First-principles data

Within PBE, L10 AuAg in P4/mmm is found to have a Hill-averaged shear modulus GH of 27.23 GPa, an isotropic Young's modulus in the Voigt–Reuss–Hill (VRH) scheme of 75.68 GPa, an orientationally averaged unscreened plasma frequency of 8.397 eV, an intraband plasma frequency ωp (E ∥ ab) of 8.525 eV, an unscreened plasma frequency along c of 8.134 eV and a bulk resistivity × MFP, directional mean of 9.276 10⁻¹⁶ Ω m². Experimentally, Au0.5Ag0.5 (alloy, Fm-3m) has a plasma energy of 9.02 eV (film, Drude term of a Drude plus two-critical-point model).

monoclinic zirconium dioxide was studied in PET-MAD-S 1.6 (machine-learned potential), where its atomic volume equals 11.8 A^3/atom. In experiments on it, the volume is 11.74 Å³/atom (diffraction).

RuRhNiAl3 in P4mm, #99 was studied in PBEsol, where its electronic DOS in a window of about ±0.2 eV centered on the Fermi energy equals 0.283 states/eV per atom.

Within r2SCAN+D3(BJ), a sheet of LaBr2 is found to have an electronic DOS in a window of about ±0.2 eV centered on the Fermi energy of 1.495 states/eV per atom.

Within PBE, InAg3O2 in Pmma, #51 is found to have a frequency of the lowest Γ-point optical mode (negative values denote imaginary frequencies) of -33.67 cm^-1.

A sheet of AgPb4O4Cl (-0.5% biaxial strain in its plane) was studied in HSE06, where its calculated direct band gap equals 3.861 eV.

Within CHGNet 0.3.0 (machine-learned potential), NaMgBO3 in C2/c, #15 is found to have an atomic volume of 10.3 A^3/atom. When it is measured, the volume is 10.02 Å³/atom (295 K, diffraction).

SnGe2SeTe2 in P3m1 was studied in MACE-MPA-0 (machine-learned potential), where its single-crystal elastic constant C44 equals 14.35 GPa, its isotropic Poisson ratio (VRH) equals 0.305, its isotropic aggregate VP equals 2.893 km s⁻¹, its transverse elastic wave velocity in the polycrystal equals 1.534 km s⁻¹ and its Debye temperature from elastic constants equals 166.7 K.